First-principles data

vdW-DF2 gives scheelite GeHfO4 an atomic volume of 11.2 Å³/atom. Experimentally, GeHfO4 (I41/a) has a volume of 10.34 Å³/atom (diffraction).

r2SCAN-L predicts that orthorhombic Ba3GeS5 (Pnma, #62) has an atomic volume of 27.8 Å³/atom. Experimentally, Ba3GeS5 (Pnma) has a volume of 27.49 Å³/atom (296 K, diffraction).

r²SCAN predicts that B2 ScIr (Pm-3m) has an atomic volume of 16.6 Å³/atom. In the lab, it shows a volume of 16.48 Å³/atom (diffraction).

PBE+U predicts that inverse spinel CuFe2O4 (Imma, #74) has an atomic volume of 11.0 Å³/atom.

DFT-LDA gives monoclinic CsSbSe2 (P21/c, #14) an atomic volume of 32.7 Å³/atom. Experiment gives it a volume of 35.65 Å³/atom (diffraction).

LAK gives tetragonal zircon BiVO4 (I41/amd) an atomic volume of 14.7 Å³/atom. In the lab, it shows a volume of 14.63 Å³/atom (diffraction).

r²SCAN gives CsCl-type RuSc an atomic volume of 16.3 Å³/atom. Measurements on RuSc (Pm-3m) find a volume of 16.43 Å³/atom (diffraction).

r2SCAN+D3 predicts that C15 NdPt2 has an atomic volume of 19.2 Å³/atom. In the lab, NdPt2 (Fd-3m) shows a volume of 18.98 Å³/atom (diffraction).

RPBE gives FeB-type TiSi (Pnma) an atomic volume of 15.2 Å³/atom.

rVV10 predicts that Ba3V2O8 (R-3m) has an atomic volume of 16.1 Å³/atom. When Ba3V2O8 (R-3m) is measured, the volume is 15.79 Å³/atom (diffraction).

RPBE predicts that Rb2CuCl4 (Cmce) has an atomic volume of 34.2 Å³/atom. Measurements on Rb2CuCl4 (Cmce) find a volume of 28.70 Å³/atom (diffraction).

GGA-PBE gives tetragonal IrNb (P4/mmm, #123) an atomic volume of 16.1 Å³/atom. Experiment gives IrNb (P4/mmm) a volume of 15.66 Å³/atom (diffraction).